When FeCo2NiN in P4/mmm (on the lattice of FeCo2PdN) is calculated with r2SCAN+rVV10, the density of states within about 0.2 eV of the Fermi level is 0.659 states/eV per atom, the spin polarisation near the Fermi level is -70.43 % and the largest spin moment on one atom is 2.868 μB. When Ta2NbWRu2 in Cmmm (+3% uniaxial strain along [001], other dimensions held) is calculated with HSE06 hybrid DFT, the lowest optical phonon at the zone centre (negative if imaginary) is 94.47 cm⁻¹. We ran HSE06 hybrid DFT on HgPb3Se4 in P-43m (remark: doubtful: the gap is so narrow that the bands may be inverted) and found that its electron effective mass is 0.22 electron masses. We ran PET-OMat-S (machine-learned potential) on D022 TaNi3 in I4/mmm (-2.4% biaxial strain in the (100) plane) and found that its lowest optical phonon at the zone centre (negative if imaginary) is 169.4 cm⁻¹. When CSi6Sn in Pm, No. 6 ((100) plane strained biaxially by -0.75%) is calculated with HISS, the volume is 18.1 Å³ per atom. We ran MACE-MPA-0 (machine-learned potential) on CaCu2O3 in Pmmn, No. 59 and found that its volume is 12.8 Å³ per atom. When Sr2SF2 in P-3m1 is calculated with r2SCAN meta-GGA, the formation energy is -3.52 eV per atom. When CoNiSnZn in F-43m, No. 216 is calculated with MVS, the calculated band gap is 0.00 eV. When HgMn3S3Te in Pmm2, No. 25 (lattice fixed to that of Mg3HgS3Te) is calculated with HSE06 hybrid DFT, the calculated band gap is 1.14 eV. We ran r2SCAN meta-GGA on K4Sb2Zn in R-3m, No. 166 ((10-10) plane strained biaxially by -1%) and found that its volume is 42.2 Å³ per atom. We ran MACE-MPA-0 (machine-learned potential) on V3In in Pm-3n and found that its lowest optical phonon at the zone centre (negative if imaginary) is 48.61 cm⁻¹. We ran HSE06 hybrid DFT on La2ScY in I-4m2, No. 119 (remark: doubtful: the average over energy may be far from the value at the Fermi level itself, and can even change the other way) and found that its density of states within about 0.2 eV of the Fermi level is 1.539 states/eV per atom. We ran TASK on 1T-hafnium(IV) sulfide in P-3m1, No. 164 (under 2 GPa pressure) and found that its calculated band gap is 1.59 eV. In experiments on HfS2 (CdI2-type layered hexagonal, P-3m1) at ambient pressure, the band gap is 2.01 eV (single crystal, 300 K, optical absorption). When AuNi2In in I-4m2 is calculated with BEEF-vdW, the density of states within about 0.2 eV of the Fermi level is 0.632 states/eV per atom, the mean Fermi velocity is 4.551 10⁵ m/s, the Drude plasma energy (mean over directions) is 5.108 eV, the Drude plasma energy (in the basal plane) is 4.614 eV, the Drude plasma energy (along c) is 5.976 eV and the resistivity times mean free path, ρλ (mean over directions) is 10.27 10⁻¹⁶ Ω m². When Br6NiPd in R-3, No. 148 is calculated with DFT (PBEsol) (remark: not the ground state), the density of states within about 0.2 eV of the Fermi level is 0.802 states/eV per atom, the spin polarisation near the Fermi level is 3.57 % and the largest spin moment on one atom is 0.576 μB. We ran DFT (PBEsol) on O8Si2TaY in I-4m2, No. 119 and found that its lowest optical phonon at the zone centre (negative if imaginary) is 114.9 cm⁻¹, its mean electronic relative permittivity is 4.181, its long-wavelength refractive index (mean over directions) is 2.045 and its birefringence (extraordinary less ordinary index) is 0.083. When BaMg2O3 in Immm, No. 71 is calculated with GAM, the calculated band gap is 3.33 eV. When AlPtSn in F-43m, No. 216 is calculated with r2SCAN meta-GGA (remark: without LO-TO splitting), the highest zone-center phonon is 221 cm⁻¹. We ran HSE12 on AlAuPt2 in P4/mmm, No. 123 and found that its bulk modulus is 215 GPa. When CaEu3Sn8 in P-3m1, No. 164 is calculated with PBEsol+SOC, the magnetic moment is 1.73 μB per atom. We ran PET-OMat-S (machine-learned potential) on AgAuSn8 in C222, No. 21 ((100) plane strained biaxially by -1%) and found that its lowest optical phonon at the zone centre (negative if imaginary) is 17.13 cm⁻¹. When Cd3MgS3Se in R3m, No. 160 is calculated with r2SCAN+D3(BJ)-ATM, the formation energy is -1.02 eV per atom. When Al2Ba3O9W in P-3m1, No. 164 is calculated with DFT (PBEsol), the calculated band gap is 2.42 eV. We ran WC on Hf3SnS8 in P2 (remark: doubtful: it includes the strain energy of another functional's geometry) and found that its energy of mixing from SnS2 and HfS2 in the Pbcn structure is 4.751 meV/atom.